DFT results

crystal & space group & system & method & remark & result & measured \\
\hline
Mg$_3$Te$_2$S & No. 9 & at 0.5 GPa & HISS & - & calculated band gap 3.6 eV & - \\
2H-GaP & - & +1.5% biaxial strain in the (10-10) plane & LDA & - & energy relative to the unstrained cell 5.332 meV/atom; mean in-plane stress, positive in tension 2.828 GPa & - \\
Ta$_3$Nb$_3$As$_3$Sb$_2$P & No. 5 & at 2 GPa & PET-MAD-S 1.6 (machine-learned potential) & without LO-TO splitting & highest zone-center phonon frequency 351 cm-1 & - \\
CuAl2Se3Cl & Cm & - & PBEsol & without LO-TO splitting & highest zone-center phonon frequency 459 cm-1 & - \\
MgAl$_4$As$_4$Se & No. 160 & - & LDA & - & formation energy -0.6 eV/atom & - \\
Y$_2$GeSi$_2$ & No. 71 & - & r2SCAN & - & formation energy -0.8 eV/atom & - \\
LiNb$_3$O$_8$ & No. 8 & - & r2SCAN & - & calculated band gap 2.8 eV & LiNb3O8 (P21/c): band gap = 3.76 eV (powder, diffuse reflectance) \\
ordered Nb$_{0.5}$Ta$_{0.5}$Al$_3$ & No. 123 & - & MS2 & doubtful: the average over energy may be far from the value at the Fermi level itself, and can even change the other way & density of states within about 0.2 eV of the Fermi level 0.137 states/eV per atom & - \\
MgCd$_3$STe$_3$ & No. 38 & - & r2SCAN & - & density 5.008 g/cm³; mean distance to the nearest neighbour 2.673 Å; lattice constant a 4.505 Å; lattice constant b 9.007 Å; lattice constant c 12.69 Å; mean distance from the Cd site to its 4 nearest neighbours 2.762 Å & - \\
Zn5S3Se2 & R-3m & - & PBEsol & - & formation energy -0.5 eV/atom & - \\
Sn$_5$Pb$_3$Si$_2$ & No. 8 & - & PET-MAD-S 1.6 (machine-learned potential) & - & bulk modulus 43 GPa & - \\
Tl2ICl & Amm2 & - & HSE06 & - & calculated smallest direct gap 2.326 eV & - \\